First-principles data

NbMoSe₄ (P3̄m1, No. 164) (+1.5% uniaxial strain along [11-20]) was studied in r²SCAN+D3(BJ), where its calculated band gap equals 0.00 eV.
MgCoIrSn (F4̄3m, No. 216) (on the lattice of MgRuIrSn) was studied in PBEsol+DMFT, where its largest lasting moment of a d shell in the paramagnet equals 0.543 μB, its largest instantaneous moment of a d shell equals 1.437 μB and its mass enhancement of the quasiparticles equals 2.024.
Within DFT-HSE06, Ta₃MoCo₂Cu₂ (P4mm, No. 99) is found to have a lowest optical phonon at the zone centre (negative if imaginary) of 76.17 cm⁻¹.
Within DFT-PBEsol, Y₂S₂Se (Immm, No. 71) is found to have a volume of 26.7 Å³ per atom.
Within DFT-PBEsol, Pb₂GeHgTe₄ (Cmmm, No. 65) is found to have a density of states within about 0.2 eV of the Fermi level of 0.346 states/eV per atom.
NaPbCoH6 (F-43m) was studied in AM05, where its volume equals 10.3 Å³ per atom.
Within LDA+SOC, V₂Mo₂SeTe₇ (P3m1, No. 156) is found to have a magnetic moment of 0.13 μB per atom.
Within DFT-r2SCAN, L11 PtCo (R-3m) is found to have a density of 15.72 g/cm³, a mean distance to the nearest neighbour of 2.646 Å, a lattice constant a of 2.688 Å, a lattice constant c of 12.86 Å and a mean distance from the Co site to its 12 nearest neighbours of 2.667 Å. In the lab, PtCo (P4/mmm) shows a density of 15.5 g/cm³ (permanent magnet grade).
Within PET-OMat-S (machine-learned potential), TiNbNi₂Cu₂ (P3̄m1, No. 164) is found to have a lowest optical phonon at the zone centre (negative if imaginary) of 88.75 cm⁻¹.
Mo3Fe (Pm-3n) was studied in HISS, where its density of states within about 0.2 eV of the Fermi level equals 0.467 states/eV per atom, its shear modulus (Hill average) equals 103.2 GPa, its Young's modulus (Hill average) equals 272.7 GPa, its elastic constant C11 equals 508.5 GPa, its elastic constant C12 equals 127.3 GPa and its elastic constant C44 equals 66.71 GPa.
Within MACE-MPA-0 (machine-learned potential), AgTi₄ (R3̄m, No. 166) is found to have a formation energy of 0.06 eV per atom.
Within DFT-r2SCAN, Pb₅SSe₂Te₂ (R3̄m, No. 166) (R-3m order with 14% unlike pairs) is found to have a volume of 30.9 Å³ per atom.
MnNi₅Cu₆ (Immm, No. 71) was studied in DFT-PBEsol, where its density equals 9.179 g/cm³, its mean distance to the nearest neighbour equals 2.466 Å, its lattice constant a equals 3.514 Å, its lattice constant b equals 7.137 Å, its lattice constant c equals 10.53 Å and its mean distance from the Cu site to its 12 nearest neighbours equals 2.497 Å.
Within DFT-r2SCAN, 1T-PdSe₂ is found to have a volume of 20.5 Å³ per atom. In experiments on PdSe2 (Pbca), the volume is 21.20 Å³/atom (diffraction).
C6FI2N3O6 (C2) (on the lattice of C6HI2N3O6) was studied in HSE06+D3(BJ), where its calculated smallest direct gap equals 2.789 eV.
Within DFT-r2SCAN, Zr₆NiBi₂ (P6̄2m, No. 189) is found to have a volume of 22.2 Å³ per atom.